Computed values

| formula | space group | system | observed | theory | remark | result |
|---|---|---|---|---|---|---|
| CdAt₂ | No. 164 | 2D sheet, 1L | - | HSE06+D3 | - | cleavage energy 0.2 J/m² |
| Ba₂Pd₄AuSb₃ | No. 115 | neutral Sb-site vacancy (V_Sb) (5-fold site), 30-atom supercell, referenced to the pure elements | - | PBEsol | - | defect formation energy 2.7 eV |
| TiFe₂Si | No. 225 | - | TiFe2Si (full Heusler L2_1, Fm-3m): band gap = 0.4 eV (film, 300 K, optical absorption) | HSE03 | - | calculated smallest direct gap 1.887 eV |
| Mg3Y2Cu | P63/mmc | - | - | PBEsol | without LO-TO splitting | top optical phonon 343 cm⁻¹ |
| Hf₂TiTe₆ | - | neutral Te-site vacancy (V_Te) (next to 3 Hf) in a sheet, 27 atoms per supercell | - | HSE06 | - | work function 4.5 eV |
| MgRhNiIn(110) surface | No. 216 | 6.6 Å thick film | - | HSE06 | doubtful: it includes the strain energy of another functional's geometry | surface energy 1.3 J/m² |
| CrGe(101̄0) surface | No. 191 | 5.7 Å thick film | - | r2SCAN | doubtful | mean distance to the nearest neighbour 2.506 Å; distance between the film's outermost nuclei 4.567 Å; shortest distance between two atoms 2.491 Å |
| ScRuPtSn | I-4m2 | - | - | vdW-DF3-opt1 | doubtful: it includes the strain energy of another functional's geometry | energy of formation -0.7 eV per atom |
| ordered InP₀.₅Sb₀.₅(010) surface | No. 46 | 11.0 Å thick film | - | PET-MAD-S 1.6 (machine-learned potential) | - | surface energy 0.5 J/m² |
| PbFCl-type EuOCl | P4/nmm | - | - | HSE06 | - | largest spin moment on one atom 5.963 μB |
| Ba₂PtSi(010) surface | No. 38 | 10.1 Å thick film | - | r²SCAN+SOC | - | work function 2.6 eV |
| CaYO₂Cl(010) surface | No. 12 | 3.9 Å thick film | - | PBEsol | - | ionization potential 5.6 eV |
| Ca₃Ru₄Ge₄ | No. 217 | Ge-site Ga (Ga_Ge), 1-in-12 replacement | - | PBEsol | - | substitution energy 0.6 eV |
| ScNiGe(010) surface | No. 62 | 6.1 Å thick film | - | SCAN+rVV10 | - | work function 4.3 eV |
| Cs₂Li₂TiSe₄ | No. 21 | - | - | SCAN | doubtful: it includes the strain energy of another functional's geometry | energy of formation -1.5 eV per atom |
| Rb₂RuCl₄Br₂ | No. 139 | - | - | PBEsol | - | density of states within about 0.4 eV of the Fermi level 0.447 states/eV per atom; spin polarisation near the Fermi level -85.81 %; shear modulus (Hill average) 6.94 GPa; Young's modulus (Hill average) 17.88 GPa; elastic constant C11 24.80 GPa; elastic constant C12 7.14 GPa |
| Sc₆InS₄ | No. 11 | neutral In-on-S antisite defect (In_S) (site 2 of 2), 44-atom supercell, referenced to the pure elements | - | r²SCAN+D3(BJ) | doubtful: it includes the strain energy of another functional's geometry | defect formation energy 4.6 eV |
| SrLa₂Sn₂ | No. 127 | Sn-site Pb (Pb_Sn), 1-in-12 replacement | - | HSE06 | - | density of states within about 0.4 eV of the Fermi level 0.551 states/eV per atom |
| NaHF₂ | No. 58 | neutral H-site vacancy (V_H), 32 atoms per supercell | - | PBEsol | - | net spin moment of the cell 1 μB; largest spin moment on one atom 0.463 μB |
| Fe₂Co₂PtNi₃ | No. 25 | neutral Pt-site vacancy (V_Pt), 32-atom supercell, referenced to the pure elements | - | r2SCAN | - | defect formation energy 2.5 eV |
| Ti₂TaW₃N₆ | No. 25 | neutral Ta-on-W antisite defect (Ta_W) (site 2 of 2), 24-atom supercell, referenced to the pure elements | - | r2SCAN | - | defect formation energy -1.9 eV |
| ordered Ba₀.₅Ca₀.₅As | No. 187 | - | - | PBEsol | without LO-TO splitting | top optical phonon 224 cm⁻¹ |
| KCdCO3F | P-6c2 | - | KCdCO3F (P-6m2): optical gap = 5.46 eV (powder, UV-vis diffuse reflectance) | HSE06 | - | calculated widest gap near the Fermi level 4.924 eV; calculated gap between filled and empty levels 4.924 eV |
| Mo₂C | No. 162 | C-site B (B_C) (site 1 of 2), 1-in-9 replacement | - | PBEsol | - | density of states within about 0.4 eV of the Fermi level 0.619 states/eV per atom |
| Sc2GaAl2N5 | R3m | Hg substituting for Al (site 2 of 2), 1 in 8 | - | PBEsol | doubtful | net spin moment of the cell 0.375 μB; largest spin moment on one atom 0.058 μB |
| LaRhAl₂ | No. 63 | - | - | PBEsol | without LO-TO splitting | top optical phonon 313 cm⁻¹ |
| hcp Ni(112̄0) surface | No. 194 | 6.1 Å thick film | - | LDA | - | net moment 0.7 μB per atom |
| ScRu4Sn3 | I4/mmm | - | - | PBEsol | - | lowest optical phonon at the zone centre (negative if imaginary) 131.8 cm⁻¹ |
| Mg₂Rh₂Si | No. 127 | - | - | LDA | - | density of states within about 0.4 eV of the Fermi level 0.410 states/eV per atom |
| Y₂Pd₂Cu₃(100) surface | No. 12 | 4.4 Å thick film | - | PET-MAD-S 1.6 (machine-learned potential) | - | surface energy 1.3 J/m² |
| MgLa2GeO6 | R-3 | - | - | B3LYP | - | calculated widest gap near the Fermi level 6.488 eV; calculated gap between filled and empty levels 6.488 eV |
| La4SbSe2S | Imma | - | - | PET-OMat-S (machine-learned potential) | - | energy of formation -1.8 eV per atom |